HSE06+D3(BJ) run on trigonal Hf₂Sn₃S₄Se₆ (No. 156) finished: electron band mass = 0.45 m_0
HSE06 run on double perovskite Ba2ScNbO6 (Fm-3m) finished: unit cell dimension a = 8.217 Å, mass per unit volume = 6.088 g/cm^3, mean nearest-neighbour distance = 2.185 Å; vs experimental value: a = 8.234 Å (X-ray powder diffraction)
HSE06 run on trigonal GeSi₂C₂Sn (No. 156) (remark: doubtful: it includes the strain energy of another functional's geometry) finished: ΔEf = 0.51 eV per atom
rVV10 run on rhombohedral Sc₄SeTe₅ (No. 166) finished: ΔEf = -1.22 eV per atom
optB88-vdW run on monoclinic W₃SiGe₅ (No. 5) finished: calculated energy band gap = 0.00 eV
SCAN+rVV10 run on tetragonal NaInI₄ (No. 82) finished: direction-averaged hole mass mh (harmonic mean) = 0.988 m_0
N12 run on trigonal LiTlS (No. 156) finished: direction-averaged hole mass mh (harmonic mean) = 0.448 m_0, VRH shear modulus G = 7.08 GPa, Hill-averaged Young's modulus = 18.21 GPa, C11 = 42.90 GPa, C12 = 16.21 GPa
PBEsol run on monoclinic In₃GaN₂SbP (No. 8) finished: mean atomic volume = 20.5 Å3/atom
LDA run on tetragonal Zr₂TiPt (No. 123) finished: lowest optical phonon frequency at Γ (imaginary shown as negative) = 115.3 cm^-1
MACE-MPA-0 (machine-learned potential) run on rhombohedral Zr₂CrZn₃ (No. 166) finished: ΔEf = -0.14 eV per atom
PBEsol run on BaAl2Si2O8 (P-3) finished: mean atomic volume = 14.6 Å3/atom; vs experimental value: BaAl2Si2O8 (P21/c): volume 14.31 Å³/atom (diffraction)
N12 run on orthorhombic TaVIr₂O₈ (No. 71), +1% isotropic strain within the (001) plane finished: mean atomic volume = 10.8 Å3/atom
HSE06 run on LaAuSO2 (P21), -1.2% biaxial strain in the (001) plane finished: calculated direct gap Eg,dir = 2.588 eV, strain energy = 1.769 meV/atom, mean in-plane stress σ∥ (positive = tensile) = -1.177 GPa
PBEsol run on monoclinic Pb₅SeTe₄ (No. 12) finished: ΔEf = -0.40 eV per atom
r2SCAN run on tetragonal CoCu₈ (No. 139), cell parameters taken from CoNi₈ finished: density of states N(E) averaged over approximately EF ± 0.2 eV = 0.319 states/eV per atom, spin polarisation near the Fermi level = -11.25 %, highest spin moment of any atom = 1.738 Bohr magnetons
HSE06 run on MgBi2O6 (P42/mnm) finished: mean atomic volume = 12.6 Å3/atom
MS1 run on monoclinic BaAs₂ (No. 15) (remark: doubtful) finished: mean atomic volume = 28.8 Å3/atom; vs experimental value: BaAs2 (Pc): volume 28.99 Å³/atom (diffraction)
LDA run on trigonal Zn₂Al₂S₂Se₃ (No. 164) finished: C33 = 56.28 GPa, C44 = 12.54 GPa, VRH Poisson's ratio = 0.275
LDA run on orthorhombic Ag₅Cu (No. 47) finished: mean atomic volume = 15.3 Å3/atom
SCAN run on Mo2WAl9 (Fmmm) finished: calculated energy band gap = 0.00 eV
vdW-DF2 run on MnCr2S4 (P-1) (remark: doubtful: it includes the strain energy of another functional's geometry) finished: ΔEf = -0.73 eV per atom
LDA run on AgHfZn4 (P6/mmm) finished: mean atomic volume = 15.0 Å3/atom
PET-OMAD-S (machine-learned potential) run on rhombohedral BeCd₃Te₃Se (No. 160) finished: mean atomic volume = 29.2 Å3/atom
PBEsol run on monoclinic RbPBr₆ (No. 12), +1.5% isotropic strain within the (001) plane finished: strain energy = 0.337 meV/atom, mean in-plane stress σ∥ (positive = tensile) = 0.132 GPa